Formula  Symmetry  Case  Theory  Remark  Result  experiment
MgCdSe2  P3m1, no. 156  -  PBEsol  -  hole conductivity effective mass (directional harmonic mean) 0.344 m₀; G_VRH 14.52 GPa; polycrystalline Young's modulus (Hill) 39.68 GPa; single-crystal elastic constant C11 70.58 GPa; single-crystal elastic constant C12 42.47 GPa  -
YGaAl2O6  R32, no. 155  -  PBE  -  lattice constant a 5.167 Å; c 27.56 Å; theoretical density 4.825 g cm⁻³; average nearest-neighbor distance 1.957 Å; shortest center-to-vertex distance in the O coordination polyhedron 1.893 Å; maximum first-shell O–neighbour separation r_max 2.399 Å  -
MnP-type NiSi  -  under biaxial strain of +1.6% in the (001) plane, other dimensions fixed  PBEsol  doubtful  strain energy per atom 7.893 meV per atom  -
NiSnSb2  R3m, no. 160  -  LDA  -  N(E) within ~0.2 eV of EF 0.631 states/eV per atom; mean Fermi speed 5.598 10⁵ m/s  -
InGaAlAs3  Cm, no. 8  -  PET-MAD-S 1.6 (machine-learned potential)  -  atomic volume 25 Å3/atom  -
ScYTa2O8  C2, no. 5  -  PBEsol+U  -  computed Eg 3.7 eV  -
Sr2TiHfO6  P4/mmm, no. 123  -  PBEsol  -  heat of formation -3.3 eV atom⁻¹  -
wurtzite InP  P63mc  -  LDA  -  atomic volume 25 Å3/atom  InP (F-43m): volume 25.03 Å³/atom (diffraction)
HfSiO4  P6_3mc, no. 186  keeping the GeSiO4 lattice  HSE06@PBE  -  computed Eg 6.6 eV  unstrained HfSiO4 (amorphous): band gap 6.0 eV
WHfCSi  R3m, no. 160  -  r2SCAN  doubtful  N(E) within ~0.2 eV of EF 0.239 states/eV per atom  -
LiSnVF6  P312, no. 149  -  PBE+U  -  heat of formation -3.0 eV atom⁻¹  -
TiSnS3Se  -  2D form, biaxial strain ε∥ = +2%  r²SCAN+rVV10  -  work function Φ 6.2 eV  -
TiZn  Pm-3m, no. 221  keeping the TiFe lattice  SevenNet-0 (machine-learned potential)  without LO-TO splitting  highest optical phonon frequency at Γ 324 cm^-1  -
NbMo  Pm-3m, no. 221  -  LDA  -  N(E) within ~0.2 eV of EF 0.564 states/eV per atom; mean Fermi speed 8.682 10⁵ m/s; free-carrier plasma energy averaged over all directions 8.584 eV; ρ × λ (directional average) 6.149 10⁻¹⁶ Ω m²  -
BaSrZr2O6  Pmm2, no. 25  -1.5% uniaxial deformation along [001]  PBEsol0  -  computed Eg 5.5 eV  -
Ga3Zn  Pm-3m  on the lattice of Au3Zn  r²SCAN+rVV10  -  N(E) within ~0.2 eV of EF 0.281 states/eV per atom; mean Fermi speed 16.82 10⁵ m/s  -